Simulation summary

We ran r²SCAN on the ordered Cd0.5Zn0.5Te (11-20) surface (P3m1) (8.8 Å film) and found that its ionisation energy is 5.64 eV. We ran LDA (VWN) on the Zr2TaC2N (001) surface (I4/mmm) (20.5 Å film) (remark: doubtful: it includes the strain energy of another functional's geometry) and found that its surface energy σ is 1.96 J m⁻². When a neutral Pd vacancy defect (site 1 of 3) in PtPd5Si3 (platinum palladium silicide) (Amm2) (36-atom cell, from the pure elements) is calculated with rev-vdW-DF2 (remark: doubtful: it includes the strain energy of another functional's geometry), the formation energy E_f is 1.34 eV. We ran DFT-LDA on KRb2Au3Sb2 (R-3m) and found that its speed of sound (shear waves, polycrystal) is 1.256 km s⁻¹ and its elastic-constant Debye temperature TD is 136.8 K. We ran GGA-PBEsol on the (100) face of LiYAlSi2 (lithium yttrium aluminum silicide) (Imm2) (6.0 Å film) (remark: doubtful: it includes the strain energy of another functional's geometry) and found that its surface energy σ is 1.19 J m⁻². We ran DFT-LDA on beta-lithium gallate and found that its computed Eg^dir is 3.321 eV. Experiment gives it a band gap of 5.6 eV (powder, optical band gap). When a neutral Se-on-Mo antisite in WMoS3Se (P3m1) (24-atom cell) is calculated with HSE, the computed maximum gap around the Fermi energy is 0.678 eV and the computed energy of the lowest unoccupied state relative to the highest occupied state is 0.245 eV. We ran GGA-PBEsol on Pt5NiSi3 (platinum nickel silicide) (Amm2) and found that its average DOS within approximately ±0.2 eV of the Fermi level is 0.219 states/eV per atom, its Hill-averaged shear modulus GH is 46.95 GPa, its modulus of elasticity (Hill average) is 131.9 GPa, its Poisson's ratio νH in the Hill approximation is 0.405, its polycrystalline P-wave velocity is 4.459 km s⁻¹ and its speed of sound (shear waves, polycrystal) is 1.781 km s⁻¹. We ran GGA-PBE on the (110) face of WMoN (tungsten molybdenum nitride) (Imma) (7.5 Å film) and found that its average DOS within approximately ±0.2 eV of the Fermi level is 0.615 states/eV per atom. When the (11-20) face of Zr2IrAuSn2 intermetallic (R3m) (9.0 Å film) is calculated with DFT-LDA, the vacuum work function is 4.16 eV. We ran GGA-PBE on a neutral Cu vacancy (12-fold site) in Cu2Cd5 (P63/mmc) (28-atom cell) and found that its average displacement of first-nearest-neighbor atoms away from the defect site is -0.006 Å and its displacement d_max of the most displaced host atom is 0.245 Å. When a P-on-C substitution in TiTaC2 (titanium tantalum carbide) (R-3m) (1 in 14) is calculated with GGA-PBEsol, the lattice parameter a is 3.128 Å, the c is 15.27 Å, the average distance from the impurity site to the 6 nearest atoms is 2.358 Å and the per-atom volume change ΔV/V0 is 3.281 %.